DFT results

Formula, Symmetry, Case, Method, Remark, Calculated smallest direct gap [eV], lab value
PbGe2Si3N8, Pm, -, r2SCAN+rVV10, -, 1.694, -
MgCl2, -, sheet, PBEsol, -, 6.048, -
GeSi13, Cm, -3% biaxial strain in the (001) plane, WC, doubtful: the gap is so narrow that the bands may be crossed or inverted, 0.855, -
Ta3NbO10, Amm2, "+1.6% biaxial strain in the (001) plane, other dimensions held", PBE, -, 2.394, -
MgZn3O4, Pmm2, +0.75% biaxial strain in the (001) plane, PBE, -, 1.175, "Mg0.25Zn0.75O (alloy, wurtzite, P63mc): band gap 3.8 eV (film, 300 K, optical absorption)"
Zr2SSe3, C2, -, PBE, -, 1.870, -
Li5AlN2Te, P4/mmm, -, rSCAN, -, 0.815, -
NaSbSeTe, R3m, -, GW (G₀W₀@PBE), -, 1.704, -
ZrSiO4, P21/c, on the lattice of GeSiO4, PBE0+D3(BJ), -, 6.543, -
LiMg14SbO16, P4/mmm, "+1.5% biaxial strain in the (110) plane, other dimensions held", PBEsol, -, 1.467, -
columbite-type SnO2, -, -, r²SCAN, -, 2.052, "SnO2 (Pbcn): band gap 3.74 eV (film, optical transmission)"
orthorhombic MgSiN2, Pna21, +3.6% shear strain between [001] and [010], HSE06@PBE, -, 5.912, "MgSiN2 (Pna21): smallest direct gap 6.35 eV (film, optical transmittance)"
SnSi2O6, C2, "-1.5% uniaxial strain along [100], other dimensions held", PBE0@PBE, -, 6.057, -
Cs2Nb2I3Br3, Amm2, -1% biaxial strain in the (001) plane, PBE, -, 0.938, -
GaAlO3, R-3, -1.2% uniaxial strain along [0001], LDA, -, 3.850, "GaAlO3 (alloy, R-3c): band gap 6.45 eV (film, XPS energy-loss onset)"
alpha-CuInSe2, -, "+2.4% biaxial strain in the (100) plane, other dimensions held", TASK, -, 0.289, "unstrained CuInSe2 (chalcopyrite, I-42d): band gap 1.02 eV (approximate)"
Bi2Se2Te, -, "two-dimensional structure, +1.5% biaxial strain in its plane", PBE+D3(BJ), -, 1.260, -
IrNbS4, -, "two-dimensional structure, on the lattice of TaNbS4", HSE06, -, 0.975, -
BaLaGaO4, I4mm, +3% uniaxial strain along [001], PBEsol, -, 3.081, -
GeSn3O8, Immm, -, HSE06, -, 2.821, -
Sr2GaVO6, Fm-3m, -, HSE06, -, 2.924, -
GaAl2BP4, Pm, -2% biaxial strain in the (001) plane, HSE06@PBE, -, 1.698, -
WMoS3Se, P3m1, "+1.6% biaxial strain in the (0001) plane, other dimensions held", HSE06@PBE, -, 1.154, -
ZnIn2SnO6, R-3, on the lattice of ZnIn2GeO6, PBE, -, 1.097, -
BaSrSnTiO6, Pmm2, -, GW (G₀W₀@PBE), -, 5.120, -
HfZrTi2O8, P-4m2, -0.8% biaxial strain in the (110) plane, HSEsol, -, 3.829, -
WMo3S6Se2, Pm, +0.5% uniaxial strain along [010], PBE+D3(BJ), -, 1.315, -
ZnTe, P6_422, -, PBEsol, -, 0.445, "ZnTe (zincblende, F-43m): band gap 2.3 eV"
wurtzite GaN, -, "+2% uniaxial strain along [1-100], other dimensions held", GW (G₀W₀@PBE), -, 2.325, "unstrained GaN (wurtzite, P63mc): band gap 3.4 eV (optical)"
Mo2S3Se, Pmn21, -, PBE+D3(BJ), -, 1.282, -
Li2TaNbO6, Fm-3m, at 10 GPa, WC, -, 2.080, -
InGa2AlO6, R3, -, GW (G₀W₀@PBEsol), -, 4.685, -